TiAl₃ (titanium trialuminide) (Fmmm) by BEEF-vdW -> volume 15.8 Å^3/atom
ZrTa3Si4Te4 (I4mm) by rVV10 -> volume 22.1 Å^3/atom
Ni₅Ta (Cmmm), -2.25% biaxial strain parallel to (001) by HSE06 -> volume 11.2 Å^3/atom
Au₂CaSe₂SnTe₂ (C2) by rev-vdW-DF2 (remark: doubtful: it relaxed to a cell whose proportions differ from the given one's by over 8%) -> volume 30.3 Å^3/atom
MoNbS₃Se (P3m1) by r2SCAN+D3(BJ) -> volume 19.3 Å^3/atom
Al₃PtTi₂ (Cmmm) by LDA -> volume 14.8 Å^3/atom
NbS₂Se₂W (Amm2) by rVV10 -> volume 20.7 Å^3/atom
GaPt₂Y₃ (P4/mmm) by rev-vdW-DF2 -> volume 21.7 Å^3/atom
MgSe₂Te₃Zn₄ (I-4m2), -1.2% uniaxial deformation along [001] by HSE06 -> volume 27.2 Å^3/atom
D019 Co₃W, -2% biaxial strain parallel to (0001) by r2SCAN+rVV10 -> volume 10.9 Å^3/atom; vs lab value: unstrained Co3W (P63/mmc): volume 11.69 Å³/atom (diffraction)
AlAuCuGa (Cmme) by r²SCAN -> volume 15.8 Å^3/atom
SiSr₂Zn (Amm2) by r²SCAN -> volume 29.7 Å^3/atom
TiIrCoAl (F-43m), at 4 GPa by r2SCAN+rVV10 -> volume 13.1 Å^3/atom
FH₂K₃ (P-3m1) by rSCAN -> volume 20.9 Å^3/atom
Pd₂Zr (Fmmm) by PBEsol -> volume 16.7 Å^3/atom
Hf₂Sn (Cmmm) by LDA -> volume 20.4 Å^3/atom
ZrMoSi2 (P21/m) by PET-OMat-S (machine-learned potential) (remark: doubtful: it relaxed to a cell whose proportions differ from the given one's by over 8%) -> volume 15.9 Å^3/atom
K2PtCl6-type rubidium hafnium chloride by PBEsol -> volume 28.5 Å^3/atom
Ga2SeS (P2/m) by PET-OMat-S+D3(BJ) (machine-learned potential) -> volume 23.1 Å^3/atom
CsKSSe (P3m1) by SCAN -> volume 37.8 Å^3/atom
CrTa₅ (C2/m), +2% uniaxial deformation along [001] by HSE06 -> volume 17.2 Å^3/atom
Al₂BaInPd (I4mm) by SG4 -> volume 23.2 Å^3/atom
ZnO (zinc oxide) (I4/m) by optB88-vdW -> volume 14.5 Å^3/atom; vs lab value: ZnO (P63mc): volume 11.80 Å³/atom (diffraction)
Ca4MgTe5 (Immm), -1% biaxial strain in the (001) plane by LDA -> volume 29.1 Å^3/atom
C₄Si₃W (Amm2) by PBEsol -> volume 11.1 Å^3/atom
ZrGeO4 (I41/a), +0.8% biaxial strain in the (100) plane by LDA -> volume 10.4 Å^3/atom; vs lab value: unstrained ZrGeO4 (I41/a): volume 10.41 Å³/atom (diffraction)
CaCo₃GeSn (P-6m2) by PET-OMat-S (machine-learned potential) -> volume 16.4 Å^3/atom
AlGa₂Ni₂ (P-3m1) by r²SCAN -> volume 13.5 Å^3/atom
HfNb₄ (C2/m) by vdW-DF3-opt2 -> volume 18.5 Å^3/atom
MgO₆TeZr (P312), +1% biaxial strain parallel to (11-20) by PBEsol -> volume 12.2 Å^3/atom
Al₂BaPt (R3m) by r²SCAN -> volume 25.5 Å^3/atom
GaBP2 (P-4m2) by rSCAN -> volume 15.6 Å^3/atom